First-principles data

Formula; Symmetry; System; Functional; Result; expt.
Y6C5; C2/m; no spin; r2SCAN+rVV10; formation energy per atom -0.40 eV per atom; -
(CO2)5(BCl3); P1; -; r2SCAN+rVV10; compression modulus 7 GPa; -
tetragonal Na2S8Sn2Zn3; P-4, no. 81; -; r2SCAN; compression modulus 44 GPa; -
monoclinic GaI4Tl; P21/c, no. 14; (012) slab; r2SCAN+rVV10; surface formation energy 0.14 J/m^2; -
tetragonal Ag8N16P7Re; P-4, no. 81; -; r2SCANh; V/N 11.4 Å³/atom; -
cubic pyrochlore yttrium digermanate; -; -; r2SCAN+rVV10; compression modulus 221 GPa; -
trigonal Al4Ir12SiZn7; P-3m1, no. 164; H_i center; r2SCAN; "binding energy of an extra hydrogen atom to the host lattice -0.60 eV; relaxation volume Ω_rel of an interstitial hydrogen atom 4.0 Å³; M_tot(host cell + one H atom) − M_tot(host cell) 0.00 μ_B"; -
tetragonal BaCuFTe; P4/nmm, no. 129; -; r2SCAN; formation energy per atom -2.15 eV per atom; -
triclinic MnO6Si2; P-1, no. 2; scheme: MBD-FI, parts: layers; HSE06+MBD-FI (on r2SCAN+U+rVV10's structures); interlayer binding energy (HSE06+MBD-FI) 11.3 meV/Å^2; -
monoclinic Al3Be2Li3Mg2S10; P21, no. 4; V_Mg^{×} center, magnesium chemical potential at its upper limit; r2SCAN; formation energy 6.24 eV; -
orthorhombic MgTe (magnesium telluride); Pnma, no. 62; -; rev-vdW-DF2; decomposition energy ΔE_d (compound minus competing phases) 57 meV/atom; -
HgF2; Fm-3m; -; r2SCAN+rVV10; compression modulus 111 GPa; bulk modulus = 94.4 GPa (powder, high-pressure X-ray diffraction)
monoclinic MoOF4 (molybdenum oxide tetrafluoride); P21/c, no. 14; -; r2SCAN+rVV10; compression modulus 17 GPa; -
rhombohedral La2STe2; R-3m, no. 166; -; HSE06+D3; theoretical VBM–CBM gap 1.31 eV; -
trigonal CoNi3S6Tl2; P-3m1, no. 164; -; r2SCAN; theoretical VBM–CBM gap 0.00 eV; -
triclinic Au2S3Si; P-1, no. 2; -; r2SCAN; magnetization M 0.00 Bohr magnetons per atom; -